DFT results

According to GW (G0W0@PBEsol), tetragonal GeO2 has a theoretical band gap Eg of 3.7 eV. In experiments on it, the band gap is 4.6 eV (rutile).
According to PBEsol, TiIrO4 in #65 (+1% axial strain in the [001] direction) has a volume of 11 Å³/atom.
According to LDA, MnP-type VAs in Pnma (+2% biaxial strain in the (010) plane) has a D(E) averaged from about 0.2 eV below to about 0.2 eV above EF of 0.643 states/eV per atom.
At the HSE06@PBE level, SiC in #194 shows a theoretical band gap Eg of 1.4 eV. In experiments on SiC (6H, P63mc), the band gap is 3.02 eV (298 K).
According to WC, alpha-Ti in P63/mmc has a volume of 17 Å³/atom. In experiments on it, the volume is 17.64 Å³/atom (diffraction).
At the PET-OMat-S (machine-learned potential) level, Ir2Pt2GeSi3 in #6 (+1% equibiaxial strain in (001)) shows a ΔE vs. the undeformed cell of 2.636 meV/atom and an average in-plane stress (σxx + σyy)/2 (tensile > 0) of 2.755 GPa.
According to r2SCAN, MgFBr in #194 (+2.4% axial strain in the [1-100] direction) has a theoretical lowest direct bandgap of 4.632 eV.
According to PBEsol, Zr2CN in #59 has a crystal density of 7.037 g/cm³, an average nearest-neighbor distance ⟨dNN⟩ of 2.292 angstrom, a length of lattice vector a of 3.265 angstrom, a lattice constant b of 4.610 angstrom, a cell length c of 6.536 angstrom and a closest interatomic contact involving zirconium of 2.279 angstrom.
According to PBE, YScInN3 in #156 (remark: without LO-TO splitting) has a highest phonon wavenumber at q = 0 (without LO–TO splitting) of 573 cm⁻¹.
At the MACE-MPA-0+D3(BJ) (machine-learned potential) level, Zr3Si3N8 in #174 shows a lowest Γ-point phonon frequency excluding acoustic modes (imaginary reported as negative) of -251.4 cm⁻¹.
At the PBE level, Zr2NbC3 in #71 shows a volume of 12 Å³/atom.
According to PBE, Cu2ZnSnO4 in #164 has a D(E) averaged from about 0.2 eV below to about 0.2 eV above EF of 0.621 states/eV per atom and a largest local magnetic moment (spin contribution) of 0.000 μ_B.
At the PBE level, BaSrTi2O6 in #225 (+1% equibiaxial strain in (111)) shows a ΔE vs. the undeformed cell of 2.560 meV/atom and an average in-plane stress (σxx + σyy)/2 (tensile > 0) of 3.461 GPa.
At the HSE06@PBE level, ZrGe3O8 in #21 (+0.5% equibiaxial strain in (001)) shows a theoretical lowest direct bandgap of 3.899 eV.
According to HSE06, BaSrTiPbO6 in #216 has a theoretical lowest direct bandgap of 3.269 eV.
At the LDA level, Al2GaAs3 in #119 (+3% equibiaxial strain in (110)) shows a volume of 23 Å³/atom.
At the PBE level, alpha-Ga2O3 in R-3c shows an incompressibility of 200 GPa. In the lab, Ga2O3 (R-3c) shows a bulk modulus of 220 GPa (powder, synchrotron X-ray diffraction in a diamond-anvil cell).
At the PET-OMat-S (machine-learned potential) level, Co2RuSi6 in P-3m1 (remark: without LO-TO splitting) shows a highest phonon wavenumber at q = 0 (without LO–TO splitting) of 356 cm⁻¹.
At the PET-MAD-S 1.6 (machine-learned potential) level, YScIn2N4 in #47 (+2% axial strain in the [001] direction) shows a lowest Γ-point phonon frequency excluding acoustic modes (imaginary reported as negative) of 107.0 cm⁻¹.
According to SCAN, YLuTa2O8 in #3 (-1.2% equibiaxial strain in (010)) has a hole effective mass (harmonic mean over directions) of 2.032 m₀.
According to PBEsol, Pd2Ni2GeSi3 in Pm has a Debye temperature ΘD from the average sound velocity of 422.9 K.
At the r2SCAN level, LiBiO3 in #167 (2.5 GPa) shows a volume of 12 Å³/atom.
At the PBE level, BaTiO3 in #38 (6 GPa) shows a volume of 13 Å³/atom. Experiment gives BaTiO3 (Amm2) at ambient pressure a volume of 12.87 Å³/atom (diffraction).
According to MACE-MPA-0 (machine-learned potential), ordered AlP0.5As0.5 in #156 (+3% equibiaxial strain in (0001)) (remark: without LO-TO splitting) has a highest phonon wavenumber at q = 0 (without LO–TO splitting) of 369 cm⁻¹.
At the GW (G0W0@PBE) level, H2CdO2 in #164 shows a theoretical band gap Eg of 3.4 eV. Measurements on H2CdO2 (P-3m1) find a band gap of 4.45 eV (nanostructure, 40 nm, optical absorption).
At the PBE level, Fe2IrCo in #65 shows a net spin moment of 1.9 μ_B/atom.
According to PBE, CrWN2 in #187 (-1.5% equibiaxial strain in (0001)) has a net spin moment of 0.0 μ_B/atom.
According to SevenNet-0+D3(BJ) (machine-learned potential), NaBiTi2O6 in #35 (4 GPa) has a volume of 12 Å³/atom.
At the PBE level, A15 V3Co (remark: doubtful) shows a D(E) averaged from about 0.2 eV below to about 0.2 eV above EF of 0.760 states/eV per atom.
At the optB88-vdW level, W3MoSe2Te6 in #6 (-0.5% equibiaxial strain in (001)) shows a D(E) averaged from about 0.4 eV below to about 0.4 eV above EF of 0.281 states/eV per atom.
According to r2SCAN, Hf5WCN5 in #156 (8 GPa) has a volume of 11 Å³/atom.
According to LAK, ferroelectric LiNbO3 in R3c has a theoretical band gap Eg of 4.1 eV. Measurements on it find an optical gap of 3.8 eV (single crystal, onset of fundamental absorption, approximate).